Calculations on monoclinic Ta2NbGe3Si3 (C2, monoclinic) ([100] axis strained uniaxially by +1.5%) with PBEsol yield a density of electronic states g(E) within roughly 0.2 eV on either side of the Fermi level of 0.364 states/eV per atom, an elastic strain energy of 2.988 meV/atom and a uniaxial stress (tension positive) of 4.384 GPa.
Calculations on orthorhombic LiGaVS4 (Imma, orthorhombic) with SevenNet-l3i5 (machine-learned potential) yield a lowest optical phonon frequency at Γ (imaginary shown as negative) of -129.5 cm^-1.
Calculations on orthorhombic Na4Au2SbAs (Amm2, orthorhombic) with PBE yield a harmonic mean of the directional hole effective masses of 0.298 m_e.
With PBEsol, we obtain for triclinic SbNbO4 (P-1, triclinic) (constrained to the AsNbO4 lattice) a static relative permittivity of 40.6.
Calculations on KNbSe3 (R3m) with MACE-MPA-0+D3(BJ) (machine-learned potential) yield a lowest optical phonon frequency at Γ (imaginary shown as negative) of 33.63 cm^-1.
With PBE+D3(BJ), we obtain for CaI2 (P63mc) (remark: without LO-TO splitting) a highest phonon wavenumber at q = 0 (without LO–TO splitting) of 227 cm^-1.
With MACE-MPA-0 (machine-learned potential), we obtain for NbTe4 (P4/mcc) a bulk modulus of 43 GPa.
Calculations on NaCl-type SrSe ([001] axis strained uniaxially by -2.4%) with PBEsol (remark: doubtful) yield an effective mass of electrons of 0.37 m_e.
With PBE, we obtain for layered perovskite Sr2RuO4 (I4/mmm, tetragonal) (+2% axial strain along [100] at fixed cross-section) an avg. NN distance rNN of 2.140 angstrom, a shortest bond length from Sr to its first coordination sphere of 2.465 angstrom and a longest center-to-vertex distance in the Sr coordination polyhedron of 2.779 angstrom.
When TaC (Fm-3m) at ambient pressure is measured, the volume is 11.04 Å³/atom (diffraction). With PBEsol, we obtain for rock-salt TaC (at 5 gigapascals) a mean atomic volume of 10.8 Å3/atom.
With LDA, we obtain for rhombohedral CoNiO3 (R-3, rhombohedral) ((0001) plane strained biaxially by -1.5%) a net magnetization of 0.00 μB/atom.
Measurements on unstrained BN (hexagonal, P63/mmc) find a band gap of 5.9 eV (direct). With GW (G0W0@PBE), we obtain for h-BN (P6_3/mmc, hexagonal) ([11-20] axis strained uniaxially by -2%) a calculated energy band gap of 5.18 eV.